According to MACE-MPA-0 (machine-learned potential), the point defect Cu(Zn) in Mg3ZnO4 (space group Pm-3m) (1 in 4) has a substitution energy of 1.9 eV.

According to SevenNet-l3i5 (machine-learned potential), the point defect Al(Ge) in Cd2SnGeO6 (space group R3) (1 in 4) has a substitution energy of -2.4 eV.

At the GGA-PBEsol level, the (110) surface of Ti2AuCu (space group P4mm) (9.0 Å film) shows a mean distance to the nearest neighbour of 2.591 Å, a distance between the film's outermost nuclei of 6.789 Å and a shortest distance between two atoms of 2.497 Å.

At the GGA-PBE level, the point defect V(Zn)[0] (site 2 of 4) in MgZn2O3 (space group Cm) (36-atom cell) shows a mean outward shift of the defect site's first shell of neighbours of 0.238 Å and a largest shift of a host atom of 0.277 Å.

Experimentally, the (110) surface of CdTe (F-43m) has an ionisation energy of 5.78 eV ((110) face). At the PBE+D3(BJ) level, the (110) surface of zinc-blende cadmium telluride (11.4 Å film) shows an ionization energy of 5.2 eV.

According to GGA-PBEsol, the (11-20) surface of La2CCl (space group R-3m) (7.6 Å film) has a theoretical band gap of 0.0 eV.

At the GGA-PBE level, TiCo3Al2 (space group Pmma) shows a density of states within about 0.4 eV of the Fermi level of 0.507 states/eV per atom, a spin polarisation near the Fermi level of 30.59 % and a largest spin moment on one atom of 0.460 μB.

When TaMoN (P4/nmm) is measured, the volume is 12.34 Å³/atom (diffraction). According to PET-MAD-S 1.6 (machine-learned potential), TaMoN (space group P4/nmm) has a volume of 12 Å³/atom.

According to HSEsol, Pb2TeS (space group P4/mmm) has a theoretical band gap of 0.4 eV.

At the PBE+D4 level, In4B2As5P (space group P1) (remark: doubtful: it includes the strain energy of another functional's geometry) shows an energy of mixing from In2BAs3 and In2BP3 in the Imm2 structure of -5.951 meV/atom.

Experimentally, BPS4 (I222) has a = 5.25, b = 5.6, c = 9.04 Å (diffraction, on the paper's own axes). At the rev-vdW-DF2 level, BPS4 (space group I222) (under +2.4% of biaxial strain in the (001) plane) shows a lattice constant a of 5.394 Å and a lattice constant b of 5.733 Å.

According to r²SCAN, the (110) surface of indium antimonide-I (6.9 Å film) has a mean distance to the nearest neighbour of 2.836 Å, a distance between the film's outermost nuclei of 5.180 Å and a shortest distance between two atoms of 2.823 Å.